Formula  Space group  Theory  Remark  Formation enthalpy [eV/atom]  expt.
Au3Ag  P63/mmc  r²SCAN  -  -0.05  -
TaNbAs4  P2/m  PBEsol  -  -0.56  -
CaIrInGa2Al  Pmma  PBEsol  -  -0.50  -
GdGa2  P6/mmm  PET-OMat-S (machine-learned potential)  -  -0.66  formation enthalpy = -218.4 kJ/mol, or -0.7545 eV/atom (high-temperature direct synthesis calorimetry)
La3Tl4Sn2  C2/m  r²SCAN  -  -0.59  -
Ga₂Mg₃Pd₃  Cmcm, #63  r²SCAN+rVV10  -  -0.56  -
FeCoSi  Pnma  vdW-DF-cx  doubtful: it includes the strain energy of another functional's geometry  -0.41  -
Au₁₀Co₂In₃Sn  Cm, #8  HSE06  doubtful: it includes the strain energy of another functional's geometry  -0.11  -